Simulation summary

LDA gives SrAu5 in P6/mmm (+1.5% uniaxial strain along [0001]) a volume of 20.6 Å³ per atom. Experiment gives unstrained SrAu5 (P6/mmm) a volume of 21.10 Å³/atom (diffraction).

rSCAN predicts that NbTiSi4 in C2/m has a N(E) within ~0.4 eV of E_F of 0.373 states/eV per atom.

GGA-PBE predicts that InAlN2 in P3m1 has a volume of 13.4 Å³ per atom.

SevenNet-0 (machine-learned potential) predicts that RuNiSi4 in R-3m (8 GPa) has a volume of 13.6 Å³ per atom.